First-principles data

| crystal | space group | system | theory | remark | result | lab value |
|---|---|---|---|---|---|---|
| WBa3O5Cl2 | Amm2 | - | r2SCAN, of the electrons alone, at long wavelengths | - | birefringence 0.083; RI 1.841 | - |
| rutile magnesium fluoride | - | - | PBE0 | - | calculated E_g^dir 10.16 eV; density 3.15 g/cm^3 | band gap = 12.4 eV (reflectance), density = 3.177 g/cm³ (tetragonal, single crystal, 298 K) |
| LaSrSi3 | Cmcm | - | r2SCAN, for the best-conducting or the mean polarisation | above a zero of ε1 at 2.11 eV that is too damped to count | lowest plasmon energy (best-conducting or mean polarization) 13.40 eV | - |
| Pt3K2Te4 | Fmmm | - | r2SCAN+rVV10 | - | density 7.39 g/cm^3; signed distance to the hull of all other phases (positive above) 53 meV/atom; cohesive energy 3.99 eV/atom | - |
| zuktamrurite (iron diphosphide) | - | temperature: 600, doping: 21 | scattering in proportion to the density of states in r2SCAN with spin-orbit coupling | - | Seebeck coefficient α with DOS-proportional scattering at an n-type doping level of 10²¹ cm⁻³ and 600 K -70 μV/K; p-type Seebeck coefficient S (p = 10²¹ cm⁻³, T = 600 K, τ⁻¹ ∝ DOS) 168 μV/K | - |
| ZrLu2O5 | I-4m2 | - | r²SCAN | - | optical permittivity ε_opt 4.36; min. optical phonon freq. (Γ point) 55 cm^-1; highest Γ-point phonon frequency including LO–TO splitting 716 cm^-1; mean polar phonon frequency 72 cm^-1 | - |
| Li3In | P4/mmm | - | r²SCAN | - | density 3.02 g/cm^3; signed distance to the hull of all other phases (positive above) 41 meV/atom; cohesive energy 2.03 eV/atom; Fermi-level density of states 0.32 per eV per atom | - |
| SnCd2Se4 | I-4 | - | a fit to the RPA's screening (on r2SCAN's bands) | - | inverse range of the dielectric screening 1.18 Å⁻¹ | - |
| ZnLuSi | P-6m2 | wavelength: 633, thickness: 10 | PBEsol, from the optical spectrum | - | Drude plasma energy ħω_p 5.01 eV | - |
| CuMg2I2Br3 | P21/m | gap: HSE06 | the Bethe-Salpeter equation (on r2SCAN's bands) | - | BSE binding energy of the lowest singlet exciton 0.638 eV | - |
| Ti2AlC MAX phase | P63/mmc | - | r²SCAN | - | solar absorptance of a flat surface 49 %; Q_LSP (−ε′/ε″) at 450 nm 0.00; reflectance R at λ = 450 nm 48 %; reflectance difference between polarizations at 450 nm 1 points | - |
| TaCuCl6 | R3 | - | HSE06 | - | calculated E_g^dir 1.93 eV | - |
| MgAg2Sb | Cmcm | - | r²SCAN | - | cell volume per atom 20.6 Å³ per atom | - |
| PtTeSe | P3m1 | - | r2SCAN+D4 | - | net magnetic moment μ 0.00 μB/atom | - |
| Ba2SiP4 | I-42d | - | r2SCAN+rVV10 | - | net magnetic moment μ 0.00 μB/atom | - |
| KBi2Te4 | P4/mmm | - | vdW-DF-cx | - | formation energy per atom -0.05 eV/atom | - |